Simulation summary

formula  space group  case  theory  remark  electron effective mass [m_e]  measured
ThPtSn  F-43m  -  SCAN  -  0.07  -
half-Heusler TiPtGe  F-43m  -  WC  -  0.54  -
open-framework Si (Si24)  -  -1.2% uniaxial strain along [010]  GGA-PBEsol  -  0.31  unstrained Si (Fd-3m): electron mass 0.26 mₑ (a conductivity mass)
huanzalaite (MgWO4)  -  -3% biaxial strain in the (010) plane, other dimensions held  GGA-PBEsol  -  1.84  -
SnMgO2  P21/m  -  PBE+D3(BJ)  -  0.66  -
Sc3TaO7  Cmmm  -  GGA-PBE  doubtful  0.88  -
ordered W0.25Mo0.75Se0.5Te1.5  P3m1  -1.5% uniaxial strain along [1-100]  rev-vdW-DF2  doubtful  0.51  -
ordered Ba0.5Sr0.5ZrO3  Amm2  -2.4% uniaxial strain along [001]  AM05  -  0.47  -
ScInN2  C2/m  +1% biaxial strain in the (001) plane, other dimensions held  GGA-PBEsol  -  0.44  -
Sn3S4Se2  Cm  -  PBE+D3(BJ)  doubtful  0.33  -
ordered GaP0.5As0.5  P3m1  on the lattice of Al2PAs  r²SCAN  -  0.15  -
Ga3Se2S  Cm  -  PBE+D3(BJ)  -  0.14  -
AgMg2GaSe4  Pmn21  -  r²SCAN  -  0.18  -
Bi2S3  -  isolated sheet, +1% biaxial strain in its plane  GGA-PBEsol  -  0.22  -
B1 AgCl  -  -  PBE+D3  -  0.27  electron mass 0.431 m_e (polaron mass, cyclotron resonance)
Ga6Al2NP7  Pm  +0.8% biaxial strain in the (100) plane  GGA-PBE  -  0.14  -